First-principles data

formula  symmetry  case  theory  remark  result  expt.
SbAl2P3  P3m1  -  DFT (LDA)  -  E_form -0.18 eV per atom  -
PbSi3C2Ge2  No. 156  -  DFT (r2SCAN)  -  DOS within ~0.2 eV of EF 0.187 states/eV per atom  -
ZnCdGaSc3O8  No. 160  -  r2SCAN+D3(BJ)  without LO-TO splitting  top zone-centre optical mode 685 cm^-1  -
HfPtS4  P2/m  +2% biaxial strain in the (100) plane  PBE+rVV10L  -  theoretical band gap 0.52 eV  -
ScBi2FeO6  No. 146  biaxial ε∥ = +0.75%, (0001) plane  hybrid DFT (HSE06)  not the ground state  magnetization M 0.50 μB/atom  -
Ti3NiSi4  No. 6  external pressure of 7.5 GPa  optB88-vdW  -  Fermi-level density of states 0.474 states/eV per atom  -
In2AlNSb2  No. 119  -  LAK  -  V/N 27.0 Å^3/atom  -
Mo2S3Te  No. 156  -  GW (G0W0 from PBEsol)  -  theoretical band gap 0.76 eV  -
Rb2GeF6  No. 164  -  DFT (PBE)  -  lowest optical phonon frequency at Γ (imaginary shown as negative) 54.24 cm^-1; relative permittivity εr (electronic contribution, averaged over directions) 2.070; n_avg (long-wavelength limit, mean over directions) 1.439; ne − no -0.018  Rb2GeF6 (phase not stated): refractive index 1.3898 (at 589 nm, least principal value)
ZnAl2  P-3m1  -1% biaxial strain in the (0001) plane  DFT (PBE)  -  DOS within ~0.2 eV of EF 0.353 states/eV per atom; average Fermi velocity 12.68 10⁵ m/s; strain-induced change in total energy 2.053 meV atom⁻¹; ⟨σ∥⟩ (tension positive) -2.153 GPa  -
hydrophilite (CaCl2)  -  -  PET-OMAD-S (machine-learned potential)  -  V/N 27.7 Å^3/atom  volume 28.09 Å³/atom (diffraction)
Fe5B2P  No. 140  +4.5% biaxial strain parallel to (001), zero out-of-plane strain  DFT (PBEsol)  -  DOS within ~0.4 eV of EF 0.907 states/eV per atom; spin polarisation in the vicinity of the Fermi level -44.54 %; max. atomic spin moment ms 2.192 Bohr magnetons; ⟨σ∥⟩ (tension positive) 18.73 GPa  unstrained Fe5B2P (tetragonal, I4/mcm): ordered moment 1.73 μB (for Fe, magnetization)
SrMgSeTe  No. 160  at the lattice parameters of BaMgSeTe  LDA (VWN)  -  theoretical band gap 1.32 eV  -
NaLaHf2O6  No. 123  -  MACE-MPA-0 (machine-learned potential)  -  GH 79.46 GPa; Young's modulus E in the Hill approximation 206.8 GPa; elastic constant C11 318.4 GPa; elastic constant C12 79.97 GPa; elastic constant C13 108.8 GPa; elastic constant C33 331.4 GPa  -
ZnGe2O5  No. 2  -  SevenNet-0 (machine-learned potential)  -  compression modulus 96 GPa  -
LiPOS  No. 156  at the lattice parameters of LiVOS  DFT (PBEsol)  -  theoretical lowest direct band-gap energy E_dir 1.427 eV  -
ScAl4BN6  No. 156  -  MACE-MPA-0 (machine-learned potential)  -  V/N 10.5 Å^3/atom  -
FeCoB2  No. 11  biaxial ε∥ = -1.6%, (001) plane  PET-OMat-S (machine-learned potential)  -  V/N 7.7 Å^3/atom  -
LuHg  No. 221  at the lattice parameters of LaHg  DFT (PBEsol)  -  average nearest-neighbour interatomic distance 3.327 Å; average of the 8 shortest interatomic distances from the Lu site 3.327 Å  -
BaAl2PbO6  No. 123  -  DFT (PBEsol)  -  ρ 7.333 g/cm³; average nearest-neighbour interatomic distance 2.049 Å; lattice parameter a 3.859 Å; lattice parameter c 7.518 Å; average of the 12 shortest interatomic distances from the Pb site 2.642 Å  -
ZrNiSi2  No. 123  -  DFT (r2SCAN)  -  DOS within ~0.2 eV of EF 0.444 states/eV per atom; average Fermi velocity 5.078 10⁵ m/s  -
Mg2SnGeO6  No. 146  -  DFT (PBEsol)  doubtful  orientationally averaged effective hole mass (harmonic average) 1.918 m_0  -
YScInN3  P3m1  -  WC  -  theoretical band gap 1.12 eV  -
Fe5Pt3  No. 229  -  SCAN  -  DOS within ~0.2 eV of EF 1.022 states/eV per atom; spin polarisation in the vicinity of the Fermi level -72.41 %; max. atomic spin moment ms 3.214 Bohr magnetons  -
NiCuAl2  No. 123  biaxial ε∥ = +3.6%, (001) plane  MACE-MPA-0 (machine-learned potential)  without LO-TO splitting  top zone-centre optical mode 349 cm^-1  -
CdZn4Se5  No. 119  uniaxial strain ε = -1% along [001]  MACE-MPA-0 (machine-learned potential)  -  V/N 24.9 Å^3/atom  -
Mn3Co3Ga2N2  Pmmm  -3% biaxial strain in the (100) plane, other dimensions held  DFT (PBEsol)  -  DOS within ~0.2 eV of EF 0.770 states/eV per atom; spin polarisation in the vicinity of the Fermi level -5.12 %; max. atomic spin moment ms 0.924 Bohr magnetons; strain-induced change in total energy 37.07 meV atom⁻¹; ⟨σ∥⟩ (tension positive) -21.46 GPa  -
GaAlAsP  Pm  -  DFT (PBE)  -  orientationally averaged effective hole mass (harmonic average) 0.224 m_0  -
SnCl5  -  isolated sheet  DFT (PBEsol)  -  DOS within ~0.2 eV of EF 0.752 states/eV per atom  -
Na2MgSn  No. 194  -  DFT (PBEsol)  without LO-TO splitting  top zone-centre optical mode 212 cm^-1  -
Li3Fe3TeO8  No. 166  uniaxial strain ε = -0.8% along [0001]  DFT (PBEsol)  -  theoretical band gap 0.00 eV  -
Sr2ZrPbO6  P4mm  -  DFT (PBEsol)  -  ρ 6.397 g/cm³; average nearest-neighbour interatomic distance 2.180 Å; lattice parameter a 4.159 Å; lattice parameter c 8.548 Å; minimum nearest-neighbour distance for Pb 2.112 Å  -